YRu3Si2 in Cccm by r2SCAN+rVV10 -> bulk modulus 196 GPa
trigonal thulium magnesium silver arsenide TmMgAgAs2 in P3m1, #156 by r2SCAN+rVV10 -> bulk modulus 80 GPa
α-quartz germanium dioxide in P3_121, #152 by r2SCAN -> bulk modulus 41 GPa [measured: bulk modulus 39.2 GPa (single crystal, high-pressure single-crystal X-ray diffraction)]
Ir4Si5 in P21/m by r2SCAN -> bulk modulus 218 GPa